DFT results

Calculations on a 2D slab of CdF₂ (cadmium fluoride) (+3.2% uniaxial strain along a shortest lattice vector) with RPBE yield an electron effective mass of 0.58 m0. With DFT-PBE, we obtain for AuSn2 (space group I4/mmm) a mean atomic volume of 24.7 A^3/atom. Experiment gives AuSn2 (Pbca) a volume of 23.88 Å³/atom (diffraction). With DFT-PBE, we obtain for ZnBi2SiO6 (space group R3) a harmonic mean of the directional hole effective masses of 1.427 m0. Calculations on Mg₂SiO₄ (space group P-3m1) with DFT-PBEsol yield a calculated E_g of 4.68 eV. Experimentally, Mg2SiO4 (forsterite, Pnma) has an optical gap of 7.5 eV (single crystal, onset of absorption, possibly excitonic, band gap may be higher, optical transmission). With PET-OMat-S (machine-learned potential), we obtain for the Ca-Mg-Al compound CaMg₂Al₂ (space group Cm) a formation enthalpy of -0.07 eV atom⁻¹. With HSE06@PBE, we obtain for ordered In₀.₅Ga₀.₅AlO₃ (space group R3) a calculated E_g of 4.91 eV. Calculations on Pb₇GeO₈ (space group Cm) with HSE06@PBE yield a calculated min. direct gap of 1.985 eV. With DFT-PBE, we obtain for VWSe₂Te₂ (space group P-6m2) (remark: doubtful: it includes the strain energy of another functional's geometry) a formation enthalpy of -0.33 eV atom⁻¹. With rev-vdW-DF2, we obtain for Ti2Si3C5 (space group R3m) a mean atomic volume of 11.5 A^3/atom. With DFT-HSE06, we obtain for Hf₂ZrCrN₄ (hafnium zirconium chromium nitride) (space group Pmm2) a largest atomic spin magnetic moment of 3.247 Bohr magnetons. With PBE+D3(BJ), we obtain for SnTiS₂Se₂ (space group C2/m) (+1% uniaxial strain along [010]) a unit-cell edge length a of 13.08 Å, a lattice constant b of 3.616 Å, a lattice parameter c of 6.436 Å, a density ρ of 4.840 g/cc, a mean distance to the closest neighbouring atom of 2.531 Å and a min. S–1NN distance of 2.459 Å. Calculations on a 2D slab of CoNbS₄ (cobalt niobium sulfide) (+1% uniaxial strain along a shortest lattice vector) with DFT-PBE yield a strain-induced change in total energy of 0.745 meV per atom and a σ_2D (uniaxial, tensile positive) of 0.933 N/m.